Formula	Symmetry	System	measured	Functional	Remark	Result
monoclinic Sr₂PbO₂S₂	C2/m, No. 12	-	-	r2SCAN	-	calculated Eg (direct) 1.829 eV
CdCl2	-	sheet	-	r2SCAN	-	electron affinity 3.74 eV
GeSbTe3	R3m	+1.5% biaxial strain in the (0001) plane	-	r2SCAN+rVV10	doubtful	energy difference ΔE with respect to the unstrained lattice 3.684 meV per atom
monoclinic CoCuAuAgSn₄	Cm, No. 8	-	-	PET-OMat-S (machine-learned potential)	-	arithmetic mean of the Voigt and Reuss shear moduli 24.55 GPa; Hill-averaged Young's modulus 66.48 GPa; Poisson's ratio from the Hill-averaged bulk and shear moduli 0.354; polycrystalline longitudinal sound velocity 3.468 km s⁻¹; transverse wave speed cT in a polycrystalline solid 1.647 km s⁻¹; ΘD (elastic) 200.9 K
SrPdSn2	Cmcm	-	-	HSEsol	-	ΘD (elastic) 227.8 K
tetragonal intermetallic CrPt₄Ni₃	I4/mmm, No. 139	-3.6% uniaxial strain along [001], other dimensions held	-	HISS	-	electronic density of states near the Fermi level (within about 0.2 eV) 0.281 states/eV per atom; spin polarization P close to the Fermi level -43.44 %; largest on-site spin moment 3.060 μ_B
orthorhombic cerium iron germanide (Ce₂FeGe₄)	Amm2, No. 38	+1% uniaxial strain along [100]	-	r2SCAN	-	electronic density of states near the Fermi level (within about 0.2 eV) 1.058 states/eV per atom; spin polarization P close to the Fermi level 22.06 %; largest on-site spin moment 1.821 μ_B
tetragonal lanthanum manganese titanium germanide (LaMnTiGe₂)	I-4m2, No. 119	-	-	MS-PBEl	doubtful: it includes the strain energy of another functional's geometry	formation enthalpy -0.64 eV/atom
SrCa3Rh2Ag2N2	Fmmm	-	-	HSE12s	-	V/N 20.1 Å³/atom
rhombohedral Ge₇STe₆	R-3m, No. 166	-	-	PET-OMAD-S (machine-learned potential)	-	frequency of the lowest Γ-point optical mode (negative values denote imaginary frequencies) -86.78 cm^-1
monoclinic manganese rhenium boride (MnReB₈)	P2/m, No. 10	-	-	PBEsol	-	electronic density of states near the Fermi level (within about 0.2 eV) 0.235 states/eV per atom; spin polarization P close to the Fermi level -12.43 %; arithmetic mean of the Voigt and Reuss shear moduli 228.5 GPa; Hill-averaged Young's modulus 543.2 GPa; largest on-site spin moment 0.540 μ_B; Poisson's ratio from the Hill-averaged bulk and shear moduli 0.189
rhombohedral yttrium carbide (Y₅C)	R-3m, No. 166	-1.2% uniaxial strain along [1-100]	-	PBEsol	-	V/N 26.6 Å³/atom
rhombohedral calcium nickel oxide (Ca₃NiO₄)	R-3c, No. 167	-	-	MACE-MPA-0 (machine-learned potential)	-	B0 95 GPa
HfNi2Si2	I4/mmm	+0.75% uniaxial strain along [100]	-	LDA	-	electronic density of states near the Fermi level (within about 0.2 eV) 0.512 states/eV per atom
hexagonal La₃Ag₃Si₂Ge	P-62m, No. 189	-	-	PET-OMat-S (machine-learned potential)	-	elastic tensor component C44 46.98 GPa; Poisson's ratio from the Hill-averaged bulk and shear moduli 0.290; polycrystalline longitudinal sound velocity 3.986 km s⁻¹; transverse wave speed cT in a polycrystalline solid 2.168 km s⁻¹; ΘD (elastic) 252.0 K
trigonal intermetallic Cu₂Ga₂Sn	P-3m1, No. 164	-	-	LDA	-	formation enthalpy 0.03 eV/atom
tetragonal intermetallic V₂CrMo₃Mn₆	I4mm, No. 107	at 3 GPa	-	r2SCAN	-	V/N 12.2 Å³/atom
orthorhombic Sn₃Si₆C	Imm2, No. 44	-	-	PBEsol	-	V/N 21.5 Å³/atom
tetragonal intermetallic Ir₃CuAl₄	I4/mmm, No. 139	I4/mmm order with 42% unlike pairs	-	PBEsol	-	electronic density of states near the Fermi level (within about 0.4 eV) 0.275 states/eV per atom
orthorhombic Sc₄PAsBi₂	Cmmm, No. 65	P2/m order with 62% unlike pairs	-	PBEsol	-	calculated band gap 0.00 eV
Mg3CdSn2O6	P4mm	-	-	r2SCAN+rVV10	-	formation enthalpy -1.83 eV/atom
Ba2SrTa2O8	R-3m	-	-	SOGGA	doubtful	direction-averaged hole mass mh (harmonic mean) 2.618 m_e
wurtzite zinc selenide	-	started as wurtzite	volume 22.39 Å³/atom (diffraction)	r2SCAN	-	V/N 22.8 Å³/atom
monoclinic titanium zirconium molybdenum sulfide (Ti₂ZrMoS₈)	P2/m, No. 10	-	-	HSEsol	-	calculated band gap 0.00 eV
tetragonal intermetallic Nb₄Cr	I4/m, No. 87	-	-	TM	-	electronic density of states near the Fermi level (within about 0.2 eV) 1.276 states/eV per atom
monoclinic potassium nickel oxide (K₄NiO₄)	C2/m, No. 12	on the lattice of Rb4NiO4	-	SCAN+rVV10	-	magnetization M 0.22 μ_B/atom
trigonal Mg₂In₂S₃Te₂	P-3m1, No. 164	-	-	HSE06+D3	-	density 4.447 g cm⁻³; average nearest-neighbor distance ⟨dNN⟩ 2.558 Å; a 4.047 Å; lattice constant c 16.57 Å; d_avg (In site to first-shell neighbours) 2.373 Å
Sc3SnN2	P63/mmc	-	-	SevenNet-l3i5 (machine-learned potential)	-	frequency of the lowest Γ-point optical mode (negative values denote imaginary frequencies) 49.42 cm^-1
hexagonal intermetallic Ru₉Al	P-6m2, No. 187	-1.5% biaxial strain in the (11-20) plane	-	PBEsol	-	V/N 13.1 Å³/atom
RbAg2TlSe2	P-3m1	-	-	PBEsol	-	density 6.876 g cm⁻³; average nearest-neighbor distance ⟨dNN⟩ 2.857 Å; a 4.473 Å; lattice constant c 9.247 Å; mean distance d_avg of the 12 nearest atoms from the Rb site 3.616 Å
PtCu5	C2/m	-	-	SevenNet-0 (machine-learned potential)	without LO-TO splitting	highest-frequency Γ mode without LO–TO splitting 222 cm^-1
monoclinic cesium magnesium iodide (Cs₂MgI₄)	P2₁/m, No. 11	-	-	HSE06	-	calculated Eg (direct) 4.658 eV